Simulation summary

We ran r²SCAN on C40 CrSi₂ (P6₂22) and found that its volume is 11.6 Å³/atom. As measured, it has a volume of 12.02 Å³/atom (diffraction).
When tetragonal NbAg₄ (I4/m) is calculated with LDA, the volume is 16.3 Å³/atom.